SrO2 in P42/mnm, #136; BEEF-vdW; E_form: -1.94 eV/atom; vs measured: SrO2 (I4/mmm): formation enthalpy -633.4 kJ/mol (298 K)
Cu2GaAlS4 in I-42m; r²SCAN; E_form: -0.85 eV/atom
Cu2GeS2Te in Imm2, #44; r²SCAN; E_form: -0.31 eV/atom
CuAu-I-type GaAs0.5Sb0.5; PET-OMAD-S (machine-learned potential); E_form: -0.20 eV/atom
HfTaSi2O7 in C2; r²SCAN; E_form: -2.79 eV/atom
Zn2GeSiSb3As in P1, #1; PET-OMAD-S (machine-learned potential); E_form: 0.00 eV/atom
Zn2AlBiO6 in R3, #146; r²SCAN; E_form: -1.76 eV/atom
LaCu2InO4 in P-3m1, #164; r²SCAN; E_form: -1.81 eV/atom
Ti2N in R-3m, #166; r²SCAN; E_form: -1.40 eV/atom; vs measured: Ti2N (P42/mnm): formation enthalpy -397.4 kJ/mol, or -1.373 eV/atom (handbook value quoted as experimental)
Ni6BSn2 in Fm-3m, #225; GAM; E_form: -0.35 eV/atom
Y3BiO4Se2 in Amm2, #38; mBEEF; E_form: -2.76 eV/atom
SbBiTeSe2 in Cm; r2SCAN+rVV10; E_form: -0.28 eV/atom